Q: What does r2SCAN+U give for RaBaNi2O6 [P63/mmc, hexagonal]?
A: The volume is 13 Å³/atom.

Task: estimate the PBEsol, from the optical spectrum result for Zn2F5 [Cmmm] (wavelength: 633, thickness: 10).
Answer: plasma energy of the free electrons 2.21 eV

Task: estimate the phonons alone in PBEsol, at 300 K result for CsThAu4 [P6/mmm, hexagonal].
Answer: mean free path of electrons at 300 K 9.1 nm

Measurements on BiCdO2Br (alloy, I4/mmm) find a band gap of 2.76 eV (nanostructure, diffuse reflectance).
Task: estimate the HSE06 result for BiCdO2Br [I4mm, tetragonal].
Answer: computed band gap 2.6 eV

Q: What does r2SCAN give for CsMo2SbO8 [Pccm, orthorhombic]?
A: The computed band gap is 1.7 eV.

Task: estimate the a calculation of effective masses (r2SCAN on HSE06+D3's structure, without spin-orbit coupling) result for Cu4CdSeI4 [I-4m2].
Answer: mean hole mass 0.94 mₑ, density-of-states mass of the electrons 0.21 mₑ, electron mass in the lightest direction 0.19 mₑ, electron mass in the heaviest direction 0.33 mₑ, electrons' distance to the next band at their edge 1.06 eV and density-of-states mass of the holes 3.69 mₑ

Q: What does HSE06 give for ThTiO4 [I41/a, tetragonal]?
A: The computed least direct gap is 5.56 eV.

Q: What does PBEsol, harmonic give for Zr6OsBi2 [P-62m, hexagonal] (element: Os)?
A: The root-mean-square displacement of Os along one axis at 298 K by PBEsol is 0.121 Å.

Q: What does TASK give for NaAg(NO3)2 [R-3, rhombohedral]?
A: The computed excess of the least direct gap over the band gap in TASK is 0.15 eV.

Task: estimate the r2SCAN result for TlWO3 [Pm-3m, cubic].
Answer: root-mean-square Fermi velocity 7.72 10⁵ m/s

Q: What does r2SCAN, on the structure from r2SCAN give for NaInTi2O6 [Pmc21]?
A: The electronic permittivity in r2SCAN is 5.61.

Q: What does r2SCAN give for ScAlH6 [R-3, rhombohedral]?
A: The highest vibration at Γ, without the longitudinal shift is 1879 cm⁻¹, the frequency of the strongest Raman line is 732 cm⁻¹, the scattering efficiency of the strongest Raman line above 50 cm⁻¹ is 2692.0 10⁻⁹ per cm and steradian, the scattering efficiency of all the Raman lines above 50 cm⁻¹, longitudinal ones aside is 4864.9 10⁻⁹ per cm and steradian and the share of the strongest Raman line in the area of all above 50 cm⁻¹, longitudinal ones aside is 55 %.